Simulation summary

compound & symmetry & case & experimental value & functional & remark & result \\
\hline
PdFeCoNi & Pmmm & - & - & PBE & - & DOS near E_F (about ±0.2 eV) 0.725 states/eV per atom; mean magnitude of the group velocity on the Fermi surface 3.419 10⁵ m/s; spin polarisation in the vicinity of the Fermi level -60.05 %; maximum spin magnetic moment on a single atom 2.924 Bohr magnetons \\
CoPt3Si4 & Pm, monoclinic & +1.5% shear strain between [010] and [001] & - & PBEsol & - & DOS near E_F (about ±0.2 eV) 0.264 states/eV per atom; strain-induced change in total energy 1.126 meV atom⁻¹; shear stress σ_s 1.725 GPa \\
L12 Ag3Au & - & on the lattice of Ag3In & - & LDA & - & DOS near E_F (about ±0.2 eV) 0.266 states/eV per atom; mean magnitude of the group velocity on the Fermi surface 10.69 10⁵ m/s; G_Hill 28.73 GPa; E_VRH 79.18 GPa; single-crystal elastic constant C11 130.7 GPa; single-crystal elastic constant C12 97.06 GPa \\
ZrSeTe & - & ultrathin sheet, +1% uniaxial strain in its plane, at right angles to a shortest lattice vector & - & WC & - & DOS near E_F (about ±0.2 eV) 0.260 states/eV per atom \\
InGa4As2Sb3 & R3m & +3% biaxial strain in the (0001) plane & - & r²SCAN+rVV10 & doubtful & DOS near E_F (about ±0.2 eV) 0.027 states/eV per atom \\
PdNi3Si4 & Pm, monoclinic & - & - & r2SCAN & - & DOS near E_F (about ±0.2 eV) 0.253 states/eV per atom \\
Co & Fm-3m & - & Young's modulus 199.7 GPa (β (fcc), 298 K), C11 225 GPa (298 K); Co (P63/mmc): shear modulus 76.532 GPa & LDA & - & DOS near E_F (about ±0.2 eV) 1.289 states/eV per atom; mean magnitude of the group velocity on the Fermi surface 3.411 10⁵ m/s; spin polarisation in the vicinity of the Fermi level -48.78 %; G_Hill 134.3 GPa; E_VRH 348.4 GPa; single-crystal elastic constant C11 393.9 GPa \\
Ir & - & - & shear modulus 220.6 GPa, Young's modulus 517 GPa, C11 580 GPa (single crystal, 300 K), C12 242 GPa (single crystal, 300 K) & vdW-DF2 & - & DOS near E_F (about ±0.2 eV) 1.135 states/eV per atom; mean magnitude of the group velocity on the Fermi surface 6.731 10⁵ m/s; G_Hill 146.2 GPa; E_VRH 365.6 GPa; single-crystal elastic constant C11 390.8 GPa; single-crystal elastic constant C12 170.3 GPa \\
CeIr5 & P6/mmm, hexagonal & at 10 GPa & - & PBEsol & - & DOS near E_F (about ±0.2 eV) 1.168 states/eV per atom \\
Zr2MoN3 & P-3m1 & -1% biaxial strain in the (0001) plane & - & PBEsol & - & DOS near E_F (about ±0.2 eV) 0.479 states/eV per atom; strain-induced change in total energy 2.372 meV atom⁻¹; mean biaxial stress (tension positive) -3.458 GPa \\
ZrTiGe2 & R-3m & - & - & PBE & - & DOS near E_F (about ±0.2 eV) 0.271 states/eV per atom; E − E(P-6m2) 8.21 meV atom⁻¹ \\
Pb2SrIrO6 & Fm-3m, cubic & at 3 GPa & - & LDA & - & DOS near E_F (about ±0.2 eV) 0.534 states/eV per atom \\
Y2MnNiO6 & P-6m2, hexagonal & - & - & r2SCAN & doubtful & DOS near E_F (about ±0.2 eV) 0.186 states/eV per atom; spin polarisation in the vicinity of the Fermi level -15.03 % \\
PdNi & P-6m2, hexagonal & +2.25% biaxial strain in the (10-10) plane & - & PBEsol & - & DOS near E_F (about ±0.2 eV) 1.976 states/eV per atom; mean magnitude of the group velocity on the Fermi surface 2.190 10⁵ m/s; spin polarisation in the vicinity of the Fermi level -80.03 %; maximum spin magnetic moment on a single atom 0.850 Bohr magnetons; strain-induced change in total energy 11.30 meV atom⁻¹; mean biaxial stress (tension positive) 6.151 GPa \\
ordered CdS0.5Se0.5 & R-3m, rhombohedral & - & - & RPBE & doubtful & DOS near E_F (about ±0.2 eV) 0.083 states/eV per atom \\
Nb3CP2 & R32 & - & - & BLYP & - & DOS near E_F (about ±0.2 eV) 0.734 states/eV per atom \\